Computed values

Task: estimate the r²SCAN+rVV10 result for SrCa3Al2Ge2O12 in P-4m2.
Answer: modulus of rigidity 113 GPa and tensile modulus 284 GPa

Q: What does r²SCAN+U give for the calcium copper oxide CaCuO2 in Cmcm?
A: The modulus of rigidity is 52 GPa and the tensile modulus is 135 GPa.

Task: estimate the r²SCAN result for Sr2RhCd intermetallic in P21/m.
Answer: modulus of rigidity 16 GPa and tensile modulus 42 GPa

Task: estimate the r²SCAN+rVV10 result for Ba2Sr2P2O in I4/mmm.
Answer: modulus of rigidity 32 GPa and tensile modulus 80 GPa

Task: estimate the LDA result for the rhodium telluride RhTe2 in P-3m1.
Answer: modulus of rigidity 28 GPa and tensile modulus 74 GPa

Q: What does r²SCAN+U give for Al2V4O13 in C2/m?
A: The modulus of rigidity is 75 GPa and the tensile modulus is 194 GPa.

Task: estimate the r²SCAN result for Lu2Hf2O7 in C2/m.
Answer: modulus of rigidity 29 GPa and tensile modulus 82 GPa

Task: estimate the r²SCAN+U result for the beryllium scandium aluminum oxide BeScAlO4 in Pnma (no spin).
Answer: modulus of rigidity 116 GPa and tensile modulus 295 GPa

Q: What does r²SCAN give for Ca5P8 in C2/m?
A: The modulus of rigidity is 42 GPa and the tensile modulus is 100 GPa.

Task: estimate the r²SCAN+rVV10 result for BeIn6As4Se4 in F-43m.
Answer: modulus of rigidity 27 GPa and tensile modulus 69 GPa

Task: estimate the r²SCAN result for Y2InSbO7 in Imma.
Answer: modulus of rigidity 95 GPa and tensile modulus 242 GPa

Task: estimate the r²SCAN result for the beryllium scandium selenide BeSc2Se4 in Pnma.
Answer: modulus of rigidity 35 GPa and tensile modulus 90 GPa

Task: estimate the r²SCAN+rVV10 result for Sb2O3 in Pccn.
Answer: modulus of rigidity 30 GPa and tensile modulus 69 GPa

Q: What does r²SCAN give for K3Na(TeO3)2 in P-3?
A: The modulus of rigidity is 16 GPa and the tensile modulus is 40 GPa.

Task: estimate the r²SCAN result for the magnesium tantalum nitride MgTa3N4 in P-3m1.
Answer: modulus of rigidity 80 GPa and tensile modulus 220 GPa

Task: estimate the r²SCAN+rVV10 result for CaIn2As2Se2S2 in R-3m.
Answer: modulus of rigidity 16 GPa and tensile modulus 41 GPa

Q: What does r²SCAN give for fergusonite YNbO4 in C2/c?
A: The modulus of rigidity is 63 GPa and the tensile modulus is 167 GPa.

Q: What does r²SCAN give for CuFe6Ga2Ge2Te6 in P-3m1?
A: The modulus of rigidity is 16 GPa and the tensile modulus is 42 GPa.

Q: What does r²SCAN+rVV10 give for CdGa2GeN4 in Pmn21?
A: The modulus of rigidity is 92 GPa and the tensile modulus is 236 GPa.

Q: What does r²SCAN+rVV10 give for the strontium gold phosphide Sr2AuP in Fm-3m?
A: The modulus of rigidity is 31 GPa and the tensile modulus is 78 GPa.

Task: estimate the r²SCAN result for BaOs2Si2 in I4/mmm.
Answer: modulus of rigidity 63 GPa and tensile modulus 147 GPa

Task: estimate the r²SCAN result for CaBi2O4 in C2/c.
Answer: modulus of rigidity 21 GPa and tensile modulus 52 GPa

Task: estimate the r²SCAN+U result for the cesium copper fluoride CsCuF3 in I4/mcm.
Answer: modulus of rigidity 20 GPa and tensile modulus 51 GPa

Q: What does r²SCAN give for Ge2Te3 in R-3m?
A: The modulus of rigidity is 7 GPa and the tensile modulus is 18 GPa.

Q: What does r²SCAN give for the strontium nickel antimonide SrNi2Sb4 in I4/mmm?
A: The modulus of rigidity is 14 GPa and the tensile modulus is 39 GPa.

Task: estimate the r²SCAN+D4 result for Ge2Si4As in P-3m1.
Answer: modulus of rigidity 40 GPa and tensile modulus 98 GPa

Task: estimate the r²SCAN result for Ru3Pt3Ga10 intermetallic in P-4n2.
Answer: modulus of rigidity 72 GPa and tensile modulus 189 GPa

Task: estimate the r²SCAN result for the erbium cobalt boride ErCoB2 in Pnma.
Answer: modulus of rigidity 118 GPa and tensile modulus 284 GPa

Task: estimate the r²SCAN result for the manganese cobalt boride Mn2CoB in Pnma.
Answer: modulus of rigidity 95 GPa and tensile modulus 228 GPa

Task: estimate the r²SCAN+rVV10 result for GeSb3O6 in P21.
Answer: modulus of rigidity 28 GPa and tensile modulus 67 GPa

Q: What does r²SCAN+U give for the chromium tantalum oxide CrTaO4 in P2/c?
A: The modulus of rigidity is 101 GPa and the tensile modulus is 262 GPa.
Experiment gives CrTaO4 (alloy, P42/mnm) a shear modulus of 107 GPa and a Young's modulus of 268 GPa.

Q: What does r²SCAN give for 6H-SiC?
A: The modulus of rigidity is 203 GPa and the tensile modulus is 469 GPa.
In experiments on SiC (P63mc), the shear modulus is 183 GPa (α (mainly 6H), ceramic, pressureless sintered with B, residual graphite, density 3.163 g/cm3, ultrasonic wave speeds) and the Young's modulus is 410 GPa (α (mainly 6H), ceramic, 99.3% dense, sintered with 3700 ppm B, minor graphite).